DFT results

BaPaTaO6 [P312, No. 149] | r2SCAN meta-GGA | shear modulus μ 33 GPa | Young modulus 88 GPa
CsYTe2 [R-3m, No. 166], (10-14) slab | r2SCAN+rVV10 | ionization potential (semilocal DFT) 4.43 eV | electron affinity χ from a semilocal functional 2.87 eV
Li8Hf7N12 [C2/m, No. 12], (001) slab | DFT-LDA | specific surface energy 0.58 J/m^2
Ba2La8Al2Sb2O3 [I4/mmm, No. 139] | r2SCAN+rVV10 | surface energy of the most stable facet and termination 0.44 J/m^2 | electron work function for the energetically most favorable surface orientation and termination 1.91 eV
ZnBe(CN2)2 [I-42d] | r2SCAN meta-GGA | formation enthalpy -0.35 eV per atom
Ni4Cu4Bi3Sb [Fm-3m, No. 225] | r2SCAN+rVV10 | average volume per atom 16.4 Å³/atom
NdPtSb [P63mc, No. 186] | r2SCAN meta-GGA (remark: 4f moments left out) | total magnetic moment per atom 0.00 Bohr magnetons per atom
Ru2Pt [R-3m, No. 166] | r2SCAN meta-GGA | crystallographic density D_x 15.59 g cm⁻³ | energy relative to competing phases 26 meV per atom | E_coh per atom 6.09 eV per atom | DOS at the Fermi level 1.15 per eV per atom
Gd4LuSc3O12 [P-1, No. 2], site: Gd1 | PBEsol ΔSCF, scaled to measurement | estimated position of the lowest-energy 4f–5d absorption of trivalent cerium 2.32 eV
Zn4InAsSe4 [P1, No. 1] | HSE06 hybrid DFT | calculated VBM–CBM gap 1.80 eV
Sr16AuZr7O32 [P-1, No. 2] | r2SCAN0 | average volume per atom 15.1 Å³/atom
CsSc4S6 [P2/m] | r2SCAN meta-GGA | formation enthalpy -2.12 eV per atom
Sb8O9 [C2], no spin | r2SCAN+rVV10 | formation enthalpy -1.14 eV per atom
ScPt5 [Cmmm, No. 65], neutral Sc vacancy | r2SCAN meta-GGA | net magnetic moment of the vacancy supercell relative to the pristine supercell 0.00 μ_B
RbNaTiGeO5 [Aem2, No. 39] | r2SCAN meta-GGA | crystallographic density D_x 3.86 g cm⁻³ | energy relative to competing phases 104 meV per atom | E_coh per atom 5.05 eV per atom
LiNd3CuHf(SO4)4(TeO3)4 [P1] | r2SCAN+U | crystallographic density D_x 4.90 g cm⁻³ | energy relative to competing phases 27 meV per atom